DFT results

Formula	Space group	observed	Method	Calculated band gap E<sub>g</sub> [eV]
SnO	Cmc21	SnO (P4/nmm): band gap 0.7 eV	LDA	1.3